{"formula": "trigonal cadmium zinc sulfide CdZn₅S₆", "sg": "P3m1", "case": "at p = 1 GPa", "xc": "PBEsol+U", "electron effective mass m* [m_0]": 0.18}
{"formula": "Cs2TeSe2", "sg": "Cmc21", "xc": "DFT-PBE", "electron effective mass m* [m_0]": 0.53}
{"formula": "rhombohedral rubidium lutetium oxide RbLuO₂", "sg": "R-3m", "xc": "DFT-r2SCAN", "electron effective mass m* [m_0]": 0.55}
{"formula": "triclinic barium digermanate (BaGe₂O₅)", "sg": "P-1", "xc": "LAK", "electron effective mass m* [m_0]": 0.34}
{"formula": "rhombohedral Zr₃Ge₃N₈", "sg": "R3", "case": "+2% isotropic strain within the (0001) plane", "xc": "DFT-PBEsol", "electron effective mass m* [m_0]": 1.63}
{"formula": "trigonal InGa₃Se₃S", "sg": "P3m1", "xc": "r2SCAN+rVV10", "electron effective mass m* [m_0]": 0.16}
{"formula": "rhombohedral scandium indium gallium selenide Sc₂InGaSe₆", "sg": "R3", "case": "-2% isotropic strain within the (0001) plane", "xc": "GLLB-SC", "electron effective mass m* [m_0]": 0.52}
{"formula": "GaTiTaO6", "sg": "P42nm", "xc": "DFT-PBE", "electron effective mass m* [m_0]": 1.03}
{"formula": "Hf2N2S", "sg": "P63/mmc", "xc": "r2SCAN+rVV10", "electron effective mass m* [m_0]": 0.44}
{"formula": "tetragonal lanthanum bismuth aluminum oxide LaBiAl₂O₆", "sg": "I-42m", "case": "uniaxially strained by -1.5% along [001], zero transverse strain", "xc": "LAK", "electron effective mass m* [m_0]": 0.32}
{"formula": "alpha-cristobalite GeO2", "sg": "P41212", "xc": "DFT (LDA)", "electron effective mass m* [m_0]": 0.42}
{"formula": "ScGa2AlO6", "sg": "Cm", "case": "-0.75% biaxial strain in the (100) plane", "xc": "DFT-PBE", "electron effective mass m* [m_0]": 0.34}
{"formula": "cubic SbRb3", "sg": "Fm-3m", "xc": "DFT-PBE", "electron effective mass m* [m_0]": 0.09}
{"formula": "monoclinic SnSi₃O₈", "sg": "C2/m", "xc": "PBE+D3(BJ)", "electron effective mass m* [m_0]": 0.37}
{"formula": "NaCuO", "sg": "I4/mmm", "xc": "mBJ", "remark": "doubtful", "electron effective mass m* [m_0]": 0.94}
{"formula": "SeI2", "sg": "P42/mnm", "xc": "r2SCAN+D3(BJ)", "electron effective mass m* [m_0]": 0.50}
{"formula": "BaPbSn2O6", "sg": "P4/mmm", "xc": "PBE+U", "electron effective mass m* [m_0]": 0.21}
{"formula": "trigonal AlBN₂", "sg": "P-3m1", "case": "at p = 1 GPa", "xc": "PBE+D3(BJ)", "electron effective mass m* [m_0]": 0.76}
{"formula": "monoclinic magnesium zinc tungsten oxide MgZnW₂O₈", "sg": "P2", "xc": "DFT (LDA)", "electron effective mass m* [m_0]": 1.67}
{"formula": "cubic barium stannate", "xc": "GLLB-SC", "electron effective mass m* [m_0]": 0.23, "measured": "BaSnO3 (cubic perovskite, Pm-3m): electron mass 0.19 m_e (doped, film, 300 K, FTIR free carrier absorption with Hall carrier concentration)"}
{"formula": "yavapaiite-type BaGeP2O8", "sg": "C2/m", "case": "-1% uniaxial strain along [100]", "xc": "DFT-PBE", "electron effective mass m* [m_0]": 0.65}
{"formula": "orthorhombic indium aluminum antimonide In₄AlSb₅", "sg": "Imm2", "case": "constrained to the Ga₄AlSb₅ lattice", "xc": "DFT-PBE", "electron effective mass m* [m_0]": 0.05}
{"formula": "beta-TaNO", "sg": "P2₁/c", "case": "-0.75% strain applied along the [100] axis", "xc": "DFT (LDA)", "electron effective mass m* [m_0]": 0.72}
{"formula": "orthorhombic AsNbO₄", "sg": "Cmmm", "xc": "DFT-r2SCAN", "electron effective mass m* [m_0]": 0.21}
{"formula": "Ga6AlP3As4", "sg": "R3m", "case": "+3% uniaxial strain along [11-20]", "xc": "DFT-r2SCAN", "electron effective mass m* [m_0]": 0.20}
{"formula": "spinel silicon nitride", "xc": "DFT-r2SCAN", "electron effective mass m* [m_0]": 0.38, "measured": "Si3N4 (amorphous): electron mass 0.5 m_e (film, approximate value)"}
{"formula": "monoclinic Sn₃Ge₅Se₇Te", "sg": "Pm", "xc": "rev-vdW-DF2", "electron effective mass m* [m_0]": 0.23}
{"formula": "rhombohedral silver scandium fluoride AgScF₄", "sg": "R-3m", "case": "constrained to the NaScF₄ lattice", "xc": "rSCAN", "electron effective mass m* [m_0]": 0.59}
{"formula": "tetragonal GeTiO₄", "sg": "P-42₁m", "xc": "DFT-PBE", "electron effective mass m* [m_0]": 1.38}
{"formula": "GeBiInTe₄", "case": "2D slab", "xc": "GLLB-SC", "electron effective mass m* [m_0]": 0.27}
{"formula": "trigonal magnesium zinc oxide MgZnO₂", "sg": "P3m1", "case": "-3% isotropic strain within the (10-10) plane", "xc": "DFT-r2SCAN", "electron effective mass m* [m_0]": 0.34}
{"formula": "Na2TeO3", "sg": "Pma2", "case": "+0.75% uniaxial strain along [100]", "xc": "DFT-PBE", "electron effective mass m* [m_0]": 0.99}